formula, space group, system, theory, remark, maximum zone-center phonon frequency (no LO-TO splitting) [cm⁻¹], observed
rhombohedral Cs2IrCl3I3, "R3m, No. 160", -, SevenNet-l3i5 (machine-learned potential), without LO-TO splitting, 291, -
SnO2, P42/nmc, on the lattice of ZrO2, r²SCAN+SOC, without LO-TO splitting, 706, "unstrained SnO2 (rutile, P42/mnm): highest zone-centre phonon = 782 cm⁻¹ (single crystal, B2g)"
tetragonal In4PAsSb2, "I-4, No. 82", -, MACE-MPA-0 (machine-learned potential), without LO-TO splitting, 290, -
antiferrodistortive strontium titanium trioxide, -, -, rigid-ion Morse (force field), doubtful; without LO-TO splitting, 689, "SrTiO3 (cubic perovskite, Pm-3m): highest zone-centre phonon = 546.1 cm⁻¹ (single crystal, 300 K, FTIR reflectivity)"
Sn3SrNb2O9, P-3m1, -, MACE-MPA-0 (machine-learned potential), without LO-TO splitting, 846, -
fluorite-type PtAl2, Fm-3m, -, MEAM (force field), without LO-TO splitting, 400, -
trigonal MgZn4CuO6, "P3m1, No. 156", -, MACE-MPA-0 (machine-learned potential), without LO-TO splitting, 523, -
rhombohedral ordered In0.5Ga0.5Se, "R3m, No. 160", "uniaxial ε_[1-100] = +4.5%, ε⊥ = 0", PET-OMAD-S+D3(BJ) (machine-learned potential), without LO-TO splitting, 258, -
monoclinic FeCoNi2B4, "Pm, No. 6", -, SevenNet-l3i5 (machine-learned potential), without LO-TO splitting, 676, -
tetragonal Na2HgO2, "I4/mmm, No. 139", -, PBE, without LO-TO splitting, 596, -
YAlO3, Imma, -, LDA, without LO-TO splitting, 776, -
trigonal Ce2GdO3, "P-3m1, No. 164", -, PBEsol, without LO-TO splitting, 401, -
TaZrSe2, P-6m2, -, PBE, without LO-TO splitting, 281, -
SrSc2TiO6, R32, -, SevenNet-l3i5 (machine-learned potential), without LO-TO splitting, 726, -
monoclinic LaYTa2O8, "C2, No. 5", -, PBE, without LO-TO splitting, 785, -
TaPbSe2, P-6m2, -, r²SCAN, without LO-TO splitting, 276, -
tetragonal ScSr2NbO6, "P4/mmm, No. 123", -, MACE-MPA-0 (machine-learned potential), without LO-TO splitting, 759, -
orthorhombic ordered Mg0.75Zn0.25O, "Cmmm, No. 65", (001) in-plane biaxial strain of -2%, MACE-MPA-0 (machine-learned potential), without LO-TO splitting, 555, -
CaPb3I8, -, "two-dimensional structure, in-plane εxx = εyy = +1.5%", PBE, without LO-TO splitting, 158, -
tetragonal Nb2RuCo, "P4/mmm, No. 123", -, MACE-MPA-0 (machine-learned potential), not the ground state; without LO-TO splitting, 207, -
hexagonal InTe (indium(II) telluride), "P-6m2, No. 187", -, PBE+D3(BJ), without LO-TO splitting, 202, -
InS (indium(II) sulfide), -, two-dimensional structure, PBEsol, without LO-TO splitting, 292, -
hexagonal cesium cadmium tribromide, -, "[11-20], [1-100] shear strain component = +3.6%", PBEsol, without LO-TO splitting, 183, -
orthorhombic Al3P2As, "Imm2, No. 44", -, PET-OMat-S (machine-learned potential), without LO-TO splitting, 424, -